DFT results

Cu4AgLi5 [Cmmm, No. 65], -0.75% [100] uniaxial strain
functional: r²SCAN
remark: without LO-TO splitting
highest zone-center phonon frequency: 448 cm-1

Al5AgTi [P4/mmm, No. 123]
functional: PET-OMAD-S (machine-learned potential)
remark: doubtful: it relaxed to a cell whose proportions differ from the given one's by over 8%
lowest optical phonon at the zone centre (negative if imaginary): 112.3 cm⁻¹

NiPtCo4 [P6/mmm, No. 191], pressure: 6 GPa
functional: r²SCAN
net magnetic moment: 1.5 μB/atom

AuNiRu4 [P4/mmm, No. 123]
functional: AM05+SOC
density of states within about 0.2 eV of the Fermi level: 1.229 states/eV per atom
largest spin moment on one atom: 0.242 μB
largest orbital moment on one atom, in size: 0.033 μB

AgRb3Cs2O2Te [Pmm2, No. 25]
functional: r²SCAN+D4
formation energy: -1.1 eV/atom

wolframite WNiO4, biaxial ε∥ = +3%, (100) plane
functional: r²SCAN+rVV10
remark: not the ground state
net magnetic moment: 0.3 μB/atom

GdSiO [C2/m, No. 12]
functional: GGA-PBEsol
volume: 17 Å³/atom

TiO [P-62m], -0.8% biaxial strain in the (10-10) plane
functional: GGA-PBEsol
remark: without LO-TO splitting
highest zone-center phonon frequency: 597 cm-1

Hf2CN4 [P-3m1, No. 164]
functional: SCAN
remark: doubtful: it includes the strain energy of another functional's geometry
formation energy: -1.3 eV/atom

LaNa2O6I [R-3, No. 148], biaxial ε∥ = -2%, (11-20) plane
functional: MACE-MPA-0 (machine-learned potential)
energy relative to the unstrained cell: 5.564 meV/atom
mean in-plane stress, positive in tension: -3.223 GPa

InTi3B [Pm-3m, No. 221]
functional: r²SCAN+SOC
formation energy: -0.5 eV/atom

Co3Cr [Pm-3m, No. 221]
functional: OFR2
density of states within about 0.2 eV of the Fermi level: 1.427 states/eV per atom
mean Fermi velocity: 2.141 10⁵ m/s

Al6VMo [P4/mmm, No. 123]
functional: GGA-PBEsol
elastic constant C33: 271.4 GPa
elastic constant C44: 102.7 GPa
Poisson's ratio (Hill average): 0.243

MgCa2N2 [C2/m, No. 12], biaxial ε∥ = +1%, (001) plane
functional: GGA-PBEsol
volume: 17 Å³/atom

MgTiO3 [C2/m]
functional: PET-OMAD-S (machine-learned potential)
shear modulus (Hill average): 60.31 GPa
Young's modulus (Hill average): 154.9 GPa
Poisson's ratio (Hill average): 0.284
longitudinal speed of sound in a polycrystal: 7.568 km/s
transverse speed of sound in a polycrystal: 4.156 km/s
elastic Debye temperature: 612.3 K
experimental value: MgTiO3 (R-3): Debye temperature = 687 K (from elastic constants, from the density and sound velocities measured by Liebermann); MgTiO3 (ilmenite structure, R-3): longitudinal speed of sound = 8.38 km/s (polycrystal), transverse speed of sound = 4.49 km/s (polycrystal)

RbMgSb [P4/nmm]
functional: MS-B86bl
volume: 36 Å³/atom

Mg4STe3 [R3m]
functional: LDA
remark: doubtful: it includes the strain energy of another functional's geometry
formation energy: -1.0 eV/atom

Ni2PtPdTe8 [C2/m, No. 12]
functional: rVV10
volume: 25 Å³/atom

InGa2Al2As5 [I-4m2], +3% uniaxial strain along [110]
functional: SevenNet-0 (machine-learned potential)
volume: 25 Å³/atom

Tl3YLa2Se6 [C2/m, No. 12]
functional: GGA-PBEsol
static dielectric constant: 22

ZnMg2N2 [I4/mmm, No. 139], [100] axis strained by +2%, remaining dimensions unchanged
functional: TM
energy relative to the unstrained cell: 3.341 meV/atom
uniaxial stress, positive in tension: 4.749 GPa

Co2PtTi3 [P4/mmm, No. 123]
functional: PET-OMat-S (machine-learned potential)
remark: without LO-TO splitting
highest zone-center phonon frequency: 280 cm-1

ScCd2BiO6 [R3]
functional: SevenNet-0 (machine-learned potential)
formation energy: -1.6 eV/atom

Nb3CoIr2Al6 [Cmmm]
functional: SevenNet-l3i5 (machine-learned potential)
remark: doubtful: it relaxed to a cell whose proportions differ from the given one's by over 8%
volume: 15 Å³/atom

HgB2C8N8 [P-3m1, No. 164], biaxial ε∥ = +3%, (0001) plane
functional: rVV10
remark: without LO-TO splitting
highest zone-center phonon frequency: 2252 cm-1

TiGeP2O [Cc, No. 9]
functional: GGA-PBEsol
lowest optical phonon at the zone centre (negative if imaginary): 67.16 cm⁻¹

GaAlAs2 [P3m1], +0.5% biaxial strain in the (0001) plane
functional: HSE06
calculated smallest direct gap: 1.528 eV

CoPd [P4/mmm]
functional: r²SCAN+SOC
net magnetic moment: 1.2 μB/atom
experimental value: CoPd (Fm-3m): saturation moment per atom = 1.16 μB (extrapolated to 0 K and infinite field, magnetic induction)

WMoSiN [Pmm2]
functional: TM
density of states within about 0.2 eV of the Fermi level: 0.400 states/eV per atom
mean Fermi velocity: 3.761 10⁵ m/s
Drude plasma energy (mean over directions): 3.979 eV
resistivity times mean free path, ρλ (mean over directions): 15.02 10⁻¹⁶ Ω m²

PdSn2 [Fm-3m]
functional: vdW-DF2
elastic constant C44: 8.77 GPa
Poisson's ratio (Hill average): 0.401
longitudinal speed of sound in a polycrystal: 3.071 km/s
transverse speed of sound in a polycrystal: 1.248 km/s
elastic Debye temperature: 141.2 K
experimental value: PdSn2 (tetragonal, I41/acd): Debye temperature = 172.2 K (calorimetric, low-temperature heat capacity)

GaTiSc2C [P4/mmm, No. 123]
functional: r²SCAN
remark: without LO-TO splitting
highest zone-center phonon frequency: 615 cm-1

MoW3S7O [Pm, No. 6]
functional: r²SCAN+D3(BJ)
density: 7.093 g/cm³
mean distance to the nearest neighbour: 2.317 Å
lattice constant a: 5.392 Å
lattice constant b: 3.120 Å
lattice constant c: 12.36 Å
β of the conventional cell: 90.41 °